ZnO by HSE06+D3(BJ)-ATM -> computed energy band gap 2.5 eV [experiment: band gap = 3.37 eV (powder, 10 K, photoluminescence)]
α-Li3N, +0.5% [0001] uniaxial strain by GW (G0W0 from PBEsol) (remark: doubtful: the differences between the cells may be largely numerical noise or rounding) -> computed energy band gap 1.8 eV [experiment: unstrained Li3N (P6/mmm): band gap = 2.2 eV (300 K)]
K2PdCl4 (space group P4/mmm) by PBEsol -> computed energy band gap 1.5 eV [experiment: optical gap = 1.83 eV (single crystal, 8 K, optical absorption)]
trigonal GaAl2As3 (space group P3m1), under biaxial strain of +2% in the (11-20) plane, other dimensions fixed by PBEsol -> computed energy band gap 0.7 eV
B1 KBr by SCAN -> computed energy band gap 5.1 eV [experiment: band gap = 7.6 eV]
hexagonal NbMoN2 (space group P-6m2), pressurized to 2.5 GPa by rev-vdW-DF2 -> computed energy band gap 0.0 eV
triclinic ordered Si0.5Ge0.5 (space group P1) by AM05 -> computed energy band gap 0.0 eV [experiment: Si0.5Ge0.5 (alloy, amorphous): optical gap = 1.43 eV (film, hydrogenated a-Si,Ge:H, about 50 at.% Ge, magnetron sputtered, Tauc plot)]
triclinic Te4Se5 (space group P1), P1 chemical order, 89% hetero-pairs by HSE06@PBE -> computed energy band gap 0.6 eV